[DFT-PBEsol] Hf2Nb2C2PN (I4/mmm), N-site F (FN), sublattice concentration 1/4: lattice constant a = 4.723 Å, lattice constant c = 9.249 Å, mean distance from the doped site to its 6 nearest neighbours = 2.502 Å, change in volume per atom = 1.520 %
[DFT (LDA)] ordered GeS0.5Se0.25Te0.25 (Pm), atomically thin sheet, 1L: ionization energy = 4.8 eV
[DFT-PBEsol] HfZr2Ti3N6 (P1), neutral Ti vacancy (VTi) (site 1 of 3), 36 atoms per supercell, pure elements as reference: formation energy = 3.3 eV
[PET-OMat-S (machine-learned potential)] LaPd2Pt3 (Cmmm): formation energy = -0.7 eV/atom
[MACE-MPA-0 (machine-learned potential)] ZnGeN2 (P21/c): volume = 12 Å³/atom; vs expt.: ZnGeN2 (Pna21): volume 11.40 Å³/atom (diffraction)
[DFT-PBEsol] SrInAs (P3m1), Sr-site Na (NaSr), 16.7% Na doping: lattice constant a = 4.261 Å, lattice constant c = 5.452 Å, mean distance from the doped site to its 3 nearest neighbours = 3.041 Å, change in volume per atom = -1.735 %
[DFT-PBEsol] Hf2CN (R-3m), neutral N interstitial, 28-atom cell, from the pure elements: formation energy = 2.5 eV
[DFT (r2SCAN)] TiSiO4 (C2/m), (100) surface, 8.9 Å film: mean distance to the nearest neighbour = 1.783 Å, distance between the film's outermost nuclei = 7.480 Å, shortest distance between two atoms = 1.674 Å
[DFT-PBEsol] ordered PbSe0.5Te0.5 (R-3m): formation energy = -0.5 eV/atom
[rev-vdW-DF2] SnGeO4 (Pnc2): calculated band gap = 0.8 eV
[optB88-vdW] 2H-WS2 (P63/mmc), Ga substituting for W, under +4.5% of biaxial strain in the (0001) plane, 1 in 8 (remark: doubtful: it includes the strain energy of another functional's geometry): substitution energy = 3.9 eV
[PBEsol+D3(BJ)] ε-InSe (P-6m2), atomically thin sheet, 2-layer slab: electron affinity = 4.5 eV; vs expt.: InSe (layered, R3m): electron affinity 4.45 eV (few layers)
[revPBE] ScInGa2Al4O12 (P1): mean electron effective mass = 0.35 m_e
[SCAN] CdCl2 (R-3m), atomically thin sheet, 2-layer slab: electron affinity = 4.0 eV
[RPBE] CoIr2(0001) (P-3m1), 6.4 Å thin film (remark: doubtful: it includes the strain energy of another functional's geometry): surface energy = 1.6 J/m2
[GFN1-xTB (tight binding)] SnCSi10 (Pm): energy of mixing from SnSi5 and CSi5 in the P3m1 structure = -37.07 meV/atom
[rev-vdW-DF2] MoB4(110) (Immm), 10.2 Å thin film: work function = 5.3 eV
[DFT (r2SCAN)] Si5C (Imm2): density of states within about 0.4 eV of the Fermi level = 0.057 states/eV per atom
[DFT-PBEsol] orthorhombic InS(010), 5.3 Å thin film: surface energy = 0.6 J/m2
[DFT-PBEsol] LiMgAs (P4/nmm), (100) surface, 7.9 Å film: surface energy = 0.8 J/m2
[DFT-PBE] ordered Na0.75Li0.25S (P-6m2): hole mass (harmonic mean over directions) = 0.849 m_e
[DFT-PBE] ordered Sn0.5Ge0.5 (Fmmm): lattice constant a = 5.469 Å, lattice constant b = 6.108 Å, lattice constant c = 11.54 Å, density = 6.594 g/cm³, mean distance to the nearest neighbour = 2.732 Å, shortest distance between two atoms = 2.604 Å
[PBE0@PBE] zinc-blende CdSe (F-43m): calculated smallest direct gap = 2.155 eV; vs expt.: band gap 1.7 eV (zincblende, 300 K)
[DFT (r2SCAN)] Si: volume = 20 Å³/atom; vs expt.: volume 20.02 Å³/atom (diffraction)